{"formula": "GeSi2N4", "sg": "P21/m", "case": "(010) surface, 5.9 Å film", "xc": "PBEsol+D3", "CBM depth below vacuum [eV]": 4.48}
{"formula": "Al5 In1 N6", "sg": "#12", "case": "(010) slab, 13.3 Å thick layer", "xc": "PBE0@PBE", "CBM depth below vacuum [eV]": 3.46}
{"formula": "HfTiO4", "sg": "P21", "case": "(001) surface, 5.0 Å film", "xc": "DFT-PBE", "CBM depth below vacuum [eV]": 1.98}
{"formula": "zinc-blende ZnSe", "sg": "F-43m", "case": "(110) surface, 11.9 Å film", "measured": "electron affinity = 4.12 eV ((110) face, photoemission ionisation energy minus band gap)", "xc": "DFT-PBE", "CBM depth below vacuum [eV]": 3.86}
{"formula": "HfO2", "sg": "Pca21", "case": "(010) surface, 15.2 Å film", "measured": "HfO2 (phase not stated): electron affinity = 2.7 eV", "xc": "HSE06@PBE", "CBM depth below vacuum [eV]": 2.96}
{"formula": "Ruddlesden–Popper LiLaTiO₄", "case": "(100) slab, 5.6 Å thick layer", "xc": "DFT-r2SCAN", "CBM depth below vacuum [eV]": 2.48}
{"formula": "ScBi3Sb4Se4Te8", "case": "sheet", "xc": "DFT-PBE", "remark": "doubtful", "CBM depth below vacuum [eV]": 4.53}
{"formula": "Hf3 O8 Zr1", "sg": "#65", "case": "(100) slab, 6.8 Å thick layer", "xc": "DFT-r2SCAN", "CBM depth below vacuum [eV]": 3.18}